HfZrCu(1 0 0) (No. 107), 7.9 Å film
functional: PET-MAD-S 1.6 (machine-learned potential)
surface energy: 2.12 J m-2

Ta2NbN3 (No. 190)
functional: PBE
heat of formation: -1.19 eV atom⁻¹

CdSiAs2, slab cut parallel to the (11-20) plane, about 8 Å thick (on the ordered crystal's own axes)
functional: PBE
a-axis length: 7.206 Å
lattice constant b: 7.271 Å
average nearest-neighbor distance: 2.409 Å
z_max − z_min of the atomic positions: 7.560 Å

Co2PtNi (No. 47), neutral hydrogen interstitial (H_i), 32-atom cell, from the pure elements
functional: PBEsol
ΔEf: 0.26 eV

ZrMoS4 (No. 51)
functional: PBE+D3(BJ)
a-axis length: 11.79 Å
lattice constant b: 3.311 Å
c: 5.855 Å

NbO(1 1 0) (No. 221), 9.9 Å film
functional: PBE
calculated Eg: 0.00 eV
measured: bulk NbO (NaCl type, Pm-3m): band gap = 0 eV (a metal, no gap)

ordered In0.8Ga0.2Sb (No. 160)
functional: PBEsol
heat of formation: -0.07 eV atom⁻¹

Sn3C5 (No. 215)
functional: PBEsol
near-Fermi-level density of states (DOS, window half-width ≈ 0.4 eV): 0.183 states/eV per atom

MgZnCl4 (P2/m), neutral Cl vacancy (next to 1 Mg and 2 Zn), 24-atom cell, from the pure elements
functional: PBE+D4
remark: doubtful: it includes the strain energy of another functional's geometry
ΔEf: 4.07 eV

Mg2CdZnO4(11-20) (No. 156), 5.1 Å film
functional: SCAN
electron affinity χ: 3.84 eV

RbSbF6(11-20) (No. 148), 7.7 Å film
functional: r2SCAN
ionization potential: 10.21 eV

Ni4As3Bi(1 0 0) (No. 44), 9.2 Å film
functional: r2SCAN
vacuum work function: 4.75 eV

cubic K3Sb
functional: MACE-MPA-0 (machine-learned potential)
average volume per atom: 37.5 Å³/atom
measured: volume = 38.29 Å³/atom (diffraction)

TlBS3(0 1 0) (No. 14), 11.8 Å film
functional: PBEsol
surface energy: 0.08 J m-2

SrCdZnAs2(11-20) (No. 156), 6.5 Å film
functional: PBE
electron affinity χ: 3.49 eV

Sn2PtSSe5 (No. 8), two-dimensional (2D) nanosheet, 2 layers
functional: rev-vdW-DF2
remark: doubtful
electron affinity χ: 5.21 eV

HfGeO4 (No. 65), neutral oxygen self-interstitial (O_i), 24-atom cell
functional: HSE06@PBE
calculated largest energy gap near the Fermi level: 3.852 eV
calculated HOMO-LUMO gap: 3.852 eV

NbGeCSi (P3m1), (11-20) surface, 5.5 Å film
functional: PBEsol
average nearest-neighbor distance: 2.068 Å
film thickness t from the outermost nuclear positions: 4.447 Å
closest atom–atom distance: 1.883 Å

rock-salt MgS (Fm-3m), neutral S interstitial, 32-atom cell, Mg-rich
functional: optB88-vdW
remark: doubtful: it includes the strain energy of another functional's geometry
ΔEf: 5.89 eV

hexagonal-diamond Ge (P63/mmc), (11-20) surface, 8.0 Å film, hydrogen-capped
functional: HSE06
calculated min. direct gap: 2.372 eV

C54 TiSi2(0 0 1) (No. 70), 4.3 Å film
functional: PBEsol
vacuum work function: 3.77 eV
measured: TiSi2 (Fddd): work function = 4.1 eV

ordered GaSe0.5S0.5 (No. 156), two-dimensional (2D) nanosheet, 2 layers
functional: LDA
electron affinity χ: 3.93 eV

W2MoS5Se, neutral S vacancy (site 3 of 5) in a sheet, 27-atom cell, from the pure elements
functional: revPBE
remark: doubtful: it includes the strain energy of another functional's geometry
ΔEf: 2.71 eV

TiSnS2Te2 (No. 156), phosphorus-on-sulfur substitution (P_S) (next to 3 Sn), 1 in 8
functional: r2SCAN+D3(BJ)
near-Fermi-level density of states (DOS, window half-width ≈ 0.4 eV): 0.331 states/eV per atom

TiSiO4 (No. 30), neutral titanium vacancy (V_Ti), 24-atom cell
functional: revPBE
total magnetic moment per cell: 4 Bohr magnetons
maximum site-projected spin moment: 0.422 Bohr magnetons

PtSn4 (No. 68)
functional: r2SCAN
near-Fermi-level density of states (DOS, window half-width ≈ 0.2 eV): 0.310 states/eV per atom

TiSTe (No. 156)
functional: PBE+D3(BJ)
a-axis length: 3.515 Å
c: 6.107 Å
crystal density: 5.272 g/cm³
average nearest-neighbor distance: 2.521 Å
average distance between Te and its 3 nearest neighbours: 2.778 Å

Li3AuS2 (Ibam)
functional: HSE06@PBE
calculated Eg: 2.60 eV

KSbS2(0 0 1) (No. 15), 8.8 Å film
functional: PBEsol
ionization potential: 4.58 eV

Ge2P2Te (No. 164)
functional: PBE+D3(BJ)
bulk modulus K: 48 GPa

WMo3S5Se3 (No. 6)
functional: LDA
remark: doubtful: it includes the strain energy of another functional's geometry
heat of formation: -0.93 eV atom⁻¹

MnP-type PdSi
functional: PBE
heat of formation: -0.52 eV atom⁻¹
measured: formation enthalpy = -57.8 kJ/mol